Calculated properties

At the a learned potential, on a structure that the potential relaxed and DFT didn't level, Lu4Ir3Sb3 (I-43d) shows a volume by a learned potential, on a structure that it relaxed and DFT didn't of 21.53 Å³ per atom, a formation energy by a learned potential, on a structure that it relaxed and DFT didn't of -0.745 eV per atom and an energy above rivals by a learned potential, on a structure that it relaxed and DFT didn't of 276 meV per atom.
According to a learned potential, on a structure that the potential relaxed and DFT didn't, Cs3P7 (P41) has a volume by a learned potential, on a structure that it relaxed and DFT didn't of 32.82 Å³ per atom.
At the a learned potential, on a structure that the potential relaxed and DFT didn't level, SrNbN2 (P4/nmm) shows a volume by a learned potential, on a structure that it relaxed and DFT didn't of 15.67 Å³ per atom, a formation energy by a learned potential, on a structure that it relaxed and DFT didn't of -1.022 eV per atom and an energy above rivals by a learned potential, on a structure that it relaxed and DFT didn't of 165 meV per atom.
At the a learned potential, on a structure that the potential relaxed and DFT didn't level, ZrBeB2 (P3m1) shows a volume by a learned potential, on a structure that it relaxed and DFT didn't of 10.19 Å³ per atom, a formation energy by a learned potential, on a structure that it relaxed and DFT didn't of -0.490 eV per atom and an energy above rivals by a learned potential, on a structure that it relaxed and DFT didn't of 319 meV per atom.
According to a learned potential, on a structure that the potential relaxed and DFT didn't, Mo6MnRu (R-3m) has a volume by a learned potential, on a structure that it relaxed and DFT didn't of 14.98 Å³ per atom, a formation energy by a learned potential, on a structure that it relaxed and DFT didn't of 0.090 eV per atom and an energy above rivals by a learned potential, on a structure that it relaxed and DFT didn't of 104 meV per atom.
According to a learned potential, on a structure that the potential relaxed and DFT didn't, Be2GeB2O7 (P1) has a volume by a learned potential, on a structure that it relaxed and DFT didn't of 9.60 Å³ per atom, a formation energy by a learned potential, on a structure that it relaxed and DFT didn't of -2.555 eV per atom and an energy above rivals by a learned potential, on a structure that it relaxed and DFT didn't of 126 meV per atom.
According to a learned potential, on a structure that the potential relaxed and DFT didn't, LiCoSbO4 (P21/m) has a volume by a learned potential, on a structure that it relaxed and DFT didn't of 11.26 Å³ per atom, a formation energy by a learned potential, on a structure that it relaxed and DFT didn't of -1.687 eV per atom and an energy above rivals by a learned potential, on a structure that it relaxed and DFT didn't of 82 meV per atom.
According to a learned potential, on a structure that the potential relaxed and DFT didn't, La3Au2Ga5Al4 (Immm) has a volume by a learned potential, on a structure that it relaxed and DFT didn't of 20.21 Å³ per atom, a formation energy by a learned potential, on a structure that it relaxed and DFT didn't of -0.646 eV per atom and an energy above rivals by a learned potential, on a structure that it relaxed and DFT didn't of 57 meV per atom.
According to a learned potential, on a structure that the potential relaxed and DFT didn't, AgInSn2S6 (C2/m) has a volume by a learned potential, on a structure that it relaxed and DFT didn't of 22.44 Å³ per atom, a formation energy by a learned potential, on a structure that it relaxed and DFT didn't of -0.516 eV per atom and an energy above rivals by a learned potential, on a structure that it relaxed and DFT didn't of 30 meV per atom.
At the a learned potential, on a structure that the potential relaxed and DFT didn't level, Ba2Ge5S12 (P1) shows a volume by a learned potential, on a structure that it relaxed and DFT didn't of 23.45 Å³ per atom, a formation energy by a learned potential, on a structure that it relaxed and DFT didn't of -0.879 eV per atom and an energy above rivals by a learned potential, on a structure that it relaxed and DFT didn't of 60 meV per atom.
According to a learned potential, on a structure that the potential relaxed and DFT didn't, Li3OF (R-3m) has a volume by a learned potential, on a structure that it relaxed and DFT didn't of 9.51 Å³ per atom, a formation energy by a learned potential, on a structure that it relaxed and DFT didn't of -2.483 eV per atom and an energy above rivals by a learned potential, on a structure that it relaxed and DFT didn't of 60 meV per atom.
At the a learned potential, on a structure that the potential relaxed and DFT didn't level, AgBa2O3 (Cmcm) shows a volume by a learned potential, on a structure that it relaxed and DFT didn't of 21.50 Å³ per atom, a formation energy by a learned potential, on a structure that it relaxed and DFT didn't of -1.863 eV per atom and an energy above rivals by a learned potential, on a structure that it relaxed and DFT didn't of 208 meV per atom.
According to a learned potential, on a structure that the potential relaxed and DFT didn't, Li3TlO3 (Cm) has a volume by a learned potential, on a structure that it relaxed and DFT didn't of 11.43 Å³ per atom, a formation energy by a learned potential, on a structure that it relaxed and DFT didn't of -1.581 eV per atom and an energy above rivals by a learned potential, on a structure that it relaxed and DFT didn't of 88 meV per atom.
In experiments on Na2O2 (P-62m), the formation enthalpy is -510.9 kJ/mol (298 K). In experiments on NaO (P-62m), the volume is 12.40 Å³/atom (diffraction). According to a learned potential, on a structure that the potential relaxed and DFT didn't, NaO (P4/mbm) has a volume by a learned potential, on a structure that it relaxed and DFT didn't of 13.21 Å³ per atom, a formation energy by a learned potential, on a structure that it relaxed and DFT didn't of -1.222 eV per atom and an energy above rivals by a learned potential, on a structure that it relaxed and DFT didn't of 64 meV per atom.
According to a learned potential, on a structure that the potential relaxed and DFT didn't, Na2Bi4Ni2O11 (P-1) has a volume by a learned potential, on a structure that it relaxed and DFT didn't of 14.15 Å³ per atom, a formation energy by a learned potential, on a structure that it relaxed and DFT didn't of -1.049 eV per atom and an energy above rivals by a learned potential, on a structure that it relaxed and DFT didn't of 199 meV per atom.